DFT results

1. TaNiSi (space group F-43m), at 10 GPa: WC DOS near EF (about ±0.2 eV) 0.713 states/eV per atom, average Fermi velocity 3.929 10⁵ m/s
2. Sn₂Ge₄SiC (space group Fmm2), ε_[001] = +1.6%, uniaxial: SevenNet-0 (machine-learned potential) (remark: doubtful: it relaxed to a cell whose proportions differ from the given one's by over 8%) lowest optical phonon frequency at Γ (imaginary shown as negative) 58.60 cm^-1
3. WPtCu (space group P-6m2): HSE06 hybrid DFT V/N 14 Å^3/atom
4. Pb₂CdSnSe₄ (space group R3m): BLYP ΔHf -0.5 eV per atom
5. Mg₂Cd₂HgTe₅ (space group R3m), -3.6% (0001) biaxial strain, out-of-plane dimension fixed: r2SCAN meta-GGA calculated minimum vertical band gap 1.111 eV
6. Hf₂PtPd (space group Amm2): BEEF-vdW ΔHf -0.8 eV per atom
7. Sr2AgSb (space group R-3m): r2SCAN meta-GGA (remark: without LO-TO splitting) highest Γ-point phonon frequency 117 cm^-1
8. TiMnCoSn (space group F-43m), under biaxial strain of +3% in the (001) plane: LAK elastic strain energy 27.19 meV/atom, mean biaxial stress (tension positive) 9.903 GPa
9. HfVGe (space group P4/nmm): MS2 DOS near EF (about ±0.4 eV) 0.456 states/eV per atom
10. Hg₃ZnSe₂Te₂ (space group Pmm2): PET-OMat-S (machine-learned potential) G_VRH 15.39 GPa, E_Hill 40.81 GPa, Poisson's ratio νH in the Hill approximation 0.326, aggregate compressional wave velocity VP 2.911 km s⁻¹, speed of sound (shear waves, polycrystal) 1.478 km s⁻¹, Debye characteristic temperature from elastic data 155.6 K
11. ordered Sn₀.₁₂₅Si₀.₈₇₅ (space group P-4m2), +2.4% (001) biaxial strain, out-of-plane dimension fixed: PBE0 calculated band gap 1.6 eV
12. V₂Al₃ (space group C2/m), ε_[001] = +1%, uniaxial: HSE06 hybrid DFT calculated band gap 0.0 eV
13. Cd₄Hg₂S₃Te₃ (space group Cm): r2SCAN meta-GGA unit cell dimension a 22.79 Å, lattice parameter b 4.410 Å, unit-cell edge length c 7.210 Å, D_calc 6.094 g cm⁻³, average nearest-neighbor distance 2.614 Å, conventional unit cell angle β 90.01 °
14. A15 Nb₃Pt (space group Pm-3n): DFT (PBEsol) V/N 17 Å^3/atom; vs experiment: volume = 16.96 Å³/atom (diffraction)
15. Al₄AsSe₃ (space group I4/mmm): HSE06 hybrid DFT DOS near EF (about ±0.2 eV) 0.289 states/eV per atom
16. BiSbSSe2 (space group P3m1): HSE06+D3(BJ) calculated band gap 0.4 eV
17. RbMgAsBr₅Cl (space group P1): DFT (PBEsol) conduction-band effective mass 1.38 m_e
18. ordered CdS₀.₅Se₀.₅ (space group P-4m2), +4.5% (110) biaxial strain, out-of-plane dimension fixed: Stillinger-Weber (force field) elastic strain energy 41.30 meV/atom, mean biaxial stress (tension positive) 5.176 GPa
19. LaNaOTe (space group P4/nmm): BEEF-vdW G_VRH 27.49 GPa, E_Hill 69.54 GPa, C11 95.95 GPa, C12 30.12 GPa, C13 29.94 GPa
20. K₂NaInBr₄ (space group P2/m): DFT (PBEsol) calculated band gap 2.8 eV
21. ReNi₂ (space group Cmcm): r2SCAN meta-GGA unit cell dimension a 7.584 Å, lattice parameter b 4.425 Å, unit-cell edge length c 4.205 Å, D_calc 14.29 g cm⁻³, average nearest-neighbor distance 2.502 Å
22. B1 CdS, ε_[110] = +1%, uniaxial: r2SCAN meta-GGA elastic strain energy 0.488 meV/atom, longitudinal stress in uniaxial tension (+) or compression (−) 0.963 GPa
23. V₂GaC (space group R3m): RPA@r2SCAN ΔHf -0.5 eV per atom
24. CdY₂SiO₆ (space group R-3): DFT (PBEsol) V/N 12 Å^3/atom
25. TaNb₂Au₆Pb₃ (space group Cmmm): PET-OMAD-S (machine-learned potential) lowest optical phonon frequency at Γ (imaginary shown as negative) 27.18 cm^-1
26. HfTaSi (space group Ima2): HSE06 hybrid DFT DOS near EF (about ±0.2 eV) 0.425 states/eV per atom
27. Mg₅InGa (space group P4/mmm): HSE06 hybrid DFT (remark: doubtful: the k-mesh, or the interpolation on it, may be too coarse) DOS near EF (about ±0.2 eV) 0.273 states/eV per atom
28. CdHgZn2S4 (space group P-42m): SG4 calculated band gap 1.0 eV
29. BaSn₃Te₄ (space group Pm-3m): DFT-LDA G_VRH 21.94 GPa, E_Hill 56.77 GPa, highest Γ-point phonon frequency of the simulation cell 164.3 cm^-1, Poisson's ratio νH in the Hill approximation 0.294, aggregate compressional wave velocity VP 3.470 km s⁻¹, speed of sound (shear waves, polycrystal) 1.875 km s⁻¹
30. TaMo₃ (space group P4/mmm): RPA@r2SCAN ΔHf -0.1 eV per atom
31. Cu₂SnTe₃ (space group Imm2), under biaxial strain of +3% in the (010) plane: r2SCAN meta-GGA DOS near EF (about ±0.2 eV) 0.139 states/eV per atom, elastic strain energy 15.19 meV/atom, mean biaxial stress (tension positive) 2.704 GPa
32. Ti₂Pt₂Ni₂InAl (space group P-4m2), at 9 GPa: MACE-MPA-0 (machine-learned potential) lowest optical phonon frequency at Γ (imaginary shown as negative) 81.88 cm^-1